GGA-PBEsol run on AlB2-type TiB2 (P6/mmm) finished: product of resistivity and electron mean free path along the c direction = 27.39 10⁻¹⁶ Ω m²
GGA-PBE run on RhAl₃ (No. 221) finished: V/N = 15 Å³ per atom
PET-OMAD-S (machine-learned potential) run on Mg₃Sb₂ (No. 12) finished: V/N = 26 Å³ per atom [measured: Mg3Sb2 (P-3m1): volume = 26.18 Å³/atom (diffraction)]
PET-OMAD-S (machine-learned potential) run on Cs2AgInCl6 double perovskite (Fm-3m) finished: V/N = 28 Å³ per atom [measured: volume = 28.68 Å³/atom (213 K, diffraction)]